* TaPt3 in Pm-3m, +1% biaxial strain in the (110) plane: EAM (force field) volume 16 Å³ per atom; vs observed: unstrained TaPt3 (Pmmn): volume = 15.39 Å³/atom (diffraction)
* 1T-vanadium(IV) sulfide, under 3 GPa pressure: LDA volume 15 Å³ per atom
* MgHg3S2Se2 in R-3m, on the lattice of MgPb3S2Se2: PBEsol density of states within about 0.2 eV of the Fermi level 0.492 states/eV per atom
* rhombohedral NaScBi2O6 in R3: r²SCAN hole mass (harmonic mean over directions) 1.700 m_e
* tetragonal CaPt2As in I-42d, same cell size and shape as BaPt2As: LDA density of states within about 0.2 eV of the Fermi level 0.404 states/eV per atom
* rhombohedral KErO2 in R-3m, under uniaxial strain of -0.8% in the [0001] direction: PBEsol (remark: doubtful: the cells may be in different spin or electronic states, so their differences needn't come from the stated change) volume 15 Å³ per atom; vs observed: unstrained KErO2 (R-3m): volume = 15.78 Å³/atom (diffraction)
* tetragonal NpPSe in P4/nmm: LDA density of states within about 0.2 eV of the Fermi level 2.169 states/eV per atom, spin polarisation near the Fermi level 88.86 %, largest spin moment on one atom 3.108 μB
* CsAuMnTe2 in Cmme, spins 120° spiral: LDA largest spin moment on one atom 4.170 μB, energy relative to the parallel start -288.2 meV per Mn atom
* orthorhombic HfAlGe in Cmcm: MS2 (remark: doubtful: it includes the strain energy of another functional's geometry) formation energy -0.5 eV per atom
* A15 V3Ir in Pm-3n, [110], [001] shear strain component = +4.5%: r²SCAN mean distance to the nearest neighbour 2.443 Å, shortest distance from Ir to its first shell of neighbours 2.629 Å, longest distance from Ir to its first shell of neighbours 2.695 Å
* rhombohedral PtZr2S3Se3 in R3: r2SCAN+D3(BJ) calculated band gap 1.1 eV
* InGeP in R3m: RPA@r2SCAN formation energy 0.1 eV per atom
* WVSTe3 in P3m1, spins alternating (0001) planes: LDA magnetic moment 0.0 μB per atom
* Ca2Cu2ZnO2S2 in I4/mmm, +1.5% biaxial strain in the (100) plane: r²SCAN electron effective mass 0.25 electron masses
* trigonal Zn2In2S2Se3 in P-3m1: PET-MAD-S 1.6+D3(BJ) (machine-learned potential) shear modulus (Hill average) 15.88 GPa, Young's modulus (Hill average) 42.24 GPa, elastic constant C11 88.49 GPa, elastic constant C12 43.84 GPa, elastic constant C13 16.92 GPa, elastic constant C33 58.00 GPa
* NbAu2 in P6/mmm, +1% biaxial strain in the (0001) plane: WC (remark: doubtful) mean Fermi velocity 5.535 10⁵ m/s
* WS2 in P-6m2: GFN1-xTB (tight binding) (remark: doubtful: it relaxed to a cell whose proportions differ from the given one's by over 8%) calculated band gap 1.9 eV; vs observed: WS2 (P-6m2): optical gap = 2.0 eV (film, 1 layer, photoluminescence)
* orthorhombic SrAuSn2 in Cmcm, +2% strain along [100], no Poisson relaxation: PBEsol density of states within about 0.2 eV of the Fermi level 0.358 states/eV per atom, energy relative to the unstrained cell 1.679 meV/atom, uniaxial stress, positive in tension 1.208 GPa
* Ba2SnWS6 in Pmn21: HSE06 calculated band gap 0.8 eV
* tetragonal Ni4Al in I4/m: AM05 (remark: doubtful: it includes the strain energy of another functional's geometry) formation energy -0.3 eV per atom
* orthorhombic Bi2SbS4 in Imma, under uniaxial strain of +1% in the [100] direction: HSE06 volume 26 Å³ per atom
* monoclinic Lu3SbO3 in C2/m, same cell size and shape as Gd3SbO3: PBEsol mean distance to the nearest neighbour 2.357 Å, mean distance from the Lu site to its first shell of neighbours 2.260 Å
* hcp elemental ruthenium in P6_3/mmc: PET-OMat-S (machine-learned potential) (remark: without LO-TO splitting) highest zone-center phonon 246 cm⁻¹
* rock-salt neptunium phosphide: r²SCAN density of states within about 0.2 eV of the Fermi level 1.122 states/eV per atom, mean Fermi velocity 1.684 10⁵ m/s, spin polarisation near the Fermi level 78.08 %, largest spin moment on one atom 3.637 μB; vs observed: ordered moment = 2.3 μB (NaCl type, for Np, larger of two moments in 3+3- structure)